Calculated properties

crystal & symmetry & case & measured & method & remark & result \\
\hline
antifluorite Na2Se & Fm-3m & at 2 GPa & - & LDA & doubtful & hole effective mass mh* harmonically averaged over directions 0.701 mₑ \\
TlYS2 (thallium yttrium sulfide) & No. 166 & - & - & rVV10 & - & hole effective mass mh* harmonically averaged over directions 0.341 mₑ \\
anti-CdCl2-type caesium oxide & - & - & - & mBJ & - & hole effective mass mh* harmonically averaged over directions 2.857 mₑ \\
zincblende silicon carbide & - & +2% isotropic strain within the (110) plane & unstrained SiC (3C, F-43m): hole mass = 0.45 m_e; unstrained SiC (F-43m): Young's modulus = 448 GPa; unstrained SiC (zinc blende (3C, beta), F-43m): shear modulus = 192 GPa (quoted earlier experiment) & PBEsol & - & hole effective mass mh* harmonically averaged over directions 0.493 mₑ; Voigt–Reuss–Hill shear modulus 179.9 GPa; E_VRH 412.0 GPa; energy difference ΔE with respect to the unstrained lattice 13.69 meV per atom; mean biaxial stress (tension positive) 10.54 GPa \\
InGa2AlP4 (indium gallium aluminum phosphide) & No. 115 & - & - & PBEsol & - & hole effective mass mh* harmonically averaged over directions 0.227 mₑ; Voigt–Reuss–Hill shear modulus 44.68 GPa; E_VRH 113.1 GPa; elastic stiffness constant C11 148.4 GPa; elastic stiffness constant C12 31.77 GPa \\
Ga3BP4 & P-43m & - & - & PBEsol & - & hole effective mass mh* harmonically averaged over directions 0.327 mₑ; Voigt–Reuss–Hill shear modulus 64.76 GPa; E_VRH 159.6 GPa; highest phonon frequency at q = 0 for the cell used in the calculation 588.5 cm-1; mixing energy relative to BP and GaP in the F-43m structure 131.6 meV per atom; Hill-averaged Poisson ratio 0.233 \\
RbN3 & P4/mmm & - & - & SCAN & - & hole effective mass mh* harmonically averaged over directions 2.132 mₑ \\
Li1 N2 P1 & No. 122 & +1% uniaxial deformation along [100] & - & r²SCAN & doubtful & hole effective mass mh* harmonically averaged over directions 1.182 mₑ \\
Sr2ZnN2 & I4/mmm & on the lattice of Ca2ZnN2 & - & GLLB-SC & - & hole effective mass mh* harmonically averaged over directions 0.629 mₑ \\
NaInS2 (sodium indium sulfide) & No. 166 & - & - & PBEsol & - & hole effective mass mh* harmonically averaged over directions 0.747 mₑ; Voigt–Reuss–Hill shear modulus 30.87 GPa; E_VRH 77.10 GPa; elastic stiffness constant C11 108.1 GPa; elastic stiffness constant C12 36.60 GPa \\
cubic lithium antimonide & - & -0.8% uniaxial deformation along [110] & - & PBE & - & hole effective mass mh* harmonically averaged over directions 0.279 mₑ \\
KYS2 (potassium yttrium sulfide) & No. 166 & - & - & PBEsol & - & hole effective mass mh* harmonically averaged over directions 0.537 mₑ; Voigt–Reuss–Hill shear modulus 30.25 GPa; E_VRH 74.81 GPa; elastic stiffness constant C11 97.18 GPa; elastic stiffness constant C12 26.07 GPa \\